Computed values

ordered ZnSe0.25S0.75 in Cm by DFT-LDA => volume per atom 19.5 Å^3/atom
Hg2STe in R3m, (11-20) surface, 4.3 Å film by PBE+D3 (remark: doubtful: it includes the strain energy of another functional's geometry) => surface formation energy 0.21 J/m2
beta-manganese pyrovanadate in C2/m, Vac_O⁰ defect (2-fold site), 33 atoms/cell by HSE06 hybrid DFT (remark: not the ground state) => calculated largest energy gap near the Fermi level 1.325 eV, calculated highest occupied to lowest unoccupied eigenvalue gap 1.325 eV, total magnetic moment per cell 32 μB, largest local magnetic moment (spin contribution) 4.030 μB [experiment: undoped Mn2V2O7 (beta, monoclinic thortveitite-like, C2/m): band gap = 1.75 eV (powder, UV-vis diffuse reflectance)]
MgGeO3 in C2/m by MACE-MPA-0+D3(BJ) (machine-learned potential) => volume per atom 10.2 Å^3/atom [experiment: MgGeO3 (C2/c): volume = 10.88 Å³/atom (293 K, diffraction)]
MgAl2H8, neutral Al vacancy in a sheet, 44-atom cell by PBE+D3(BJ) (remark: doubtful) => EA 4.46 eV
rock-salt titanium nitride in Fm-3m, (001) facet, 12.6 Å thick by DFT (PBE) (remark: doubtful: it includes the strain energy of another functional's geometry) => surface formation energy 1.13 J/m2
gallium(II) sulfide in R-3m, 2D slab, 1L by PBE+D3(BJ) => EA 3.84 eV
InGaTe2 in P-6m2, Fe substituting for Ga, 1 in 8 by PBE+D3(BJ) (remark: doubtful) => total magnetic moment per cell 3.031 μB
ordered ZnS0.75Te0.25 in P3m1, (11-20) facet, 5.9 Å thick by DFT (PBEsol) => surface formation energy 0.38 J/m2
Mn3Se2Te in P-3m1, Cl_Te defect, 1-in-6 replacement by DFT (PBEsol) (remark: doubtful) => total magnetic moment per cell 0.131 μB, largest local magnetic moment (spin contribution) 3.956 μB
orthorhombic lithium magnesium nitride, (001) facet, 12.5 Å thick by DFT (PBE) (remark: doubtful: it includes the strain energy of another functional's geometry) => surface formation energy 1.76 J/m2
PbCdTe2 in R-3m by DFT-LDA (remark: doubtful: the average over energy may be far from the value at the Fermi level itself, and can even change the other way) => mean density of states in a window of roughly ±0.4 eV centred on EF 0.194 states/eV per atom
triiron nitride in P6_322 by r2SCAN meta-GGA => mean density of states in a window of roughly ±0.4 eV centred on EF 0.683 states/eV per atom, spin polarisation near the Fermi level -31.23 %, largest local magnetic moment (spin contribution) 2.511 μB [experiment: ordered moment = 2.2 μB (powder, for Fe, 4.2 K, time-of-flight neutron diffraction)]
Tl2Ni2Fe2Te3S in C2 by DFT-LDA (remark: not the ground state) => mean density of states in a window of roughly ±0.4 eV centred on EF 0.882 states/eV per atom, spin polarisation near the Fermi level -6.77 %, largest local magnetic moment (spin contribution) 1.972 μB
hafnon (hafnium silicate), (110) facet, 11.7 Å thick by r2SCAN meta-GGA (remark: doubtful: it includes the strain energy of another functional's geometry) => surface formation energy 1.53 J/m2
KNaGeF6 in F-43m, O substituting for F, 16.7% O by DFT (PBE) => total magnetic moment per cell 1 μB, largest local magnetic moment (spin contribution) 0.730 μB
MoNiSi in F-43m, Cu substituting for Ni, 1 in 8 by DFT (PBE) => substitution energy E_sub 1.48 eV
VNbSnS6 in Cm, 2D slab, 2L by PBE+D3(BJ) => E_vac − EF 5.83 eV
Al2GaP2As in Imm2, (010) facet, 5.9 Å thick by PET-MAD-S 1.6 (machine-learned potential) => surface formation energy 1.07 J/m2
Li2SbNbO6 in Amm2, (010) facet, 13.3 Å thick by PW91 => EA 6.05 eV
Ge2Sc2Te5 in P-3m1, Ge_Te⁰ defect (next to 3 Sc), 36-site supercell, all Δμ = 0 relative to the elemental phases by PET-OMAD-S (machine-learned potential) (remark: doubtful: it includes the strain energy of another functional's geometry) => defect formation energy 3.14 eV
MgH4ZnO4, V_O⁰ defect (3-fold site) in a sheet, 20-site supercell, all Δμ = 0 relative to the elemental phases by MACE-MPA-0 (machine-learned potential) => defect formation energy 4.27 eV
ordered Cd0.5Hg0.5Te in P3m1, Al_Hg defect, 1-in-9 replacement by PET-MAD-S 1.6 (machine-learned potential) => substitution energy E_sub -0.85 eV
ZnMg3S2Se2 in Fmm2 by DFT (PBEsol) => density 3.201 g/cm^3, mean nearest-neighbour distance 2.415 Å, unit-cell parameter a 8.075 Å, cell length b 8.120 Å, unit-cell parameter c 11.40 Å, mean Zn–neighbor distance (4 nearest neighbors) 2.395 Å
CuPt-ordered GaAs0.5Sb0.5, (11-20) facet, 8.5 Å thick by DFT (PBE) => E_vac − E_VBM 4.75 eV
ordered Cd0.5Hg0.5S in Pmn2_1 by PBE+D3(BJ) => calculated band gap 0.24 eV
In2PSb in Pmn21 by DFT (PBE) => volume per atom 31.1 Å^3/atom
GaIn2SeS3 in P3m1 by r²SCAN+D3(BJ) => E_f -0.66 eV/atom
ZrTi2HfS8 in P2/m, As_S defect (next to 2 Hf and 1 Ti), As doping level: 6.25% by PBE+D3(BJ) => calculated highest occupied to lowest unoccupied eigenvalue gap 0.000 eV
PbSn3O8 in Cmmm, neutral O vacancy (site 3 of 3), 24-atom cell by DFT (PBE) => average outward relaxation of the first-neighbor shell around the defect -0.118 Å, maximum host-atom displacement 0.714 Å
Cu3AuMg2 in R-3m, V_Cu⁰ defect, 24-atom supercell under -0.75% (0001) biaxial strain ({111} of the parent cubic lattice), pure-element chemical potentials by PET-OMat-S (machine-learned potential) => defect formation energy 0.67 eV
L12 Au3Pt, (111) facet, 4.7 Å thick by DFT (PBE) => surface formation energy 1.25 J/m2